Simulation summary

Compound & Space group & Case & Theory & Average volume per atom [Å³/atom] & measured \\
\hline
copper tungsten selenide & I-42m, no. 121 & - & DFT (r2SCAN) & 24.8 & - \\
strontium iron tungstate & P21/c, no. 14 & - & DFT (r2SCAN) & 12.4 & volume = 12.57 Å³/atom (diffraction) \\
niobium dioxide & P21/c, no. 14 & spin-unpolarized & r²SCAN+rVV10 & 10.7 & NbO2 (I41/a): volume = 11.59 Å³/atom (diffraction) \\
CsCuO & Cmcm & - & DFT (r2SCAN) & 26.1 & volume = 25.60 Å³/atom (diffraction) \\
Ni2ReTa2 & I4/mmm, no. 139 & - & DFT (r2SCAN) & 14.2 & - \\
Be2BaN2 & I4/mcm, no. 140 & - & DFT (PBE) & 13.6 & - \\
La3CsO4F2 & P-3m1, no. 164 & - & r²SCAN+rVV10 & 18.2 & - \\
BaI8 & P2/m & - & DFT (PBE) & 191.1 & - \\
NaBeAs & F-43m & - & HSEsol & 15.9 & NaBeAs (P63/mmc): volume = 18.85 Å³/atom (diffraction) \\
Y2H5Cl & P3m1 & - & r²SCAN+D4 & 11.8 & - \\
barium metasilicate & Cmc21, no. 36 & - & PBE0 & 16.3 & - \\
Mo2KBr7 & Fmm2, no. 42 & - & r²SCAN+rVV10 & 28.2 & - \\